DFT results

strontium gallium hydride (SrGa2H2) in #164 | revTPSS | theoretical band gap 0.0 eV
K2BaTa2O7 in I4/mmm, at 16 GPa | optB88-vdW | theoretical band gap 2.2 eV
HfTiNi2Si8 in P2/m | HSE06 | theoretical band gap 0.0 eV
ZrGeO4 in #65 | rSCAN | theoretical band gap 1.9 eV
ZrCuAg intermetallic in #107, fixed ZrPdAg cell | AM05 | theoretical band gap 0.0 eV
Mg2Co3In intermetallic in #65 | HSE06 | theoretical band gap 0.0 eV
La4N2S3 in C2/c | DD-PBE0 | theoretical band gap 2.7 eV
TiPtSi in F-43m | HSE06 | theoretical band gap 1.7 eV
CaNiPd intermetallic in #74 | HSE06 | theoretical band gap 0.0 eV
Na2RuZnC6N6 in Fm-3m | HSE06 | theoretical band gap 3.8 eV
SiSe2 in Ibam, at 6 GPa | TASK | theoretical band gap 2.3 eV; vs experiment: SiSe2 (phase not stated) at ambient pressure: band gap 2.4 eV
MgZn2SeTe2 in #156 | HSE03 | theoretical band gap 1.5 eV
Ga3Al3B2As8 in #160 | HISS+SOC | theoretical band gap 1.0 eV
NiSn2 intermetallic in #58 | PBEsol | theoretical band gap 0.0 eV
Hf3ON in #160 | r2SCAN+D3(BJ)-ATM | theoretical band gap 0.0 eV
cesium telluride (Cs2Te5) in #12 | DD-RSH-CAM | theoretical band gap 1.2 eV
Na2CaGeCl6 in #146, -2.25% (0001) biaxial strain, out-of-plane dimension fixed | DD-PBE0 | theoretical band gap 6.2 eV
Fe2RhAu intermetallic in #12 | HSE06 | theoretical band gap 0.0 eV
lithium zinc scandium oxide (LiZn2ScO4) in #121, fixed LiZn2AlO4 cell | DD-RSH-CAM | theoretical band gap 6.5 eV
rubidium lithium zinc sulfide (RbLiZnS2) in #15, +4.5% (100) biaxial strain, out-of-plane dimension fixed | HISS | theoretical band gap 3.8 eV
Zn2SnGe2O8 in #12 | N12-SX | theoretical band gap 3.9 eV
barium mercury selenide (BaHgSe2) in #38 | r2SCAN+D3(BJ)+SOC | theoretical band gap 1.5 eV; vs experiment: BaHgSe2 (Pmc21): band gap 1.56 eV (optical diffuse reflectance spectroscopy)
barium lanthanum tin oxide (BaLa2SnO6) in #146 | DD-r2SCANH | theoretical band gap 5.8 eV
SiO2 in #87 | evGW0@PBEsol | theoretical band gap 9.6 eV; vs experiment: SiO2 (phase not stated): band gap 9.0 eV (indirect)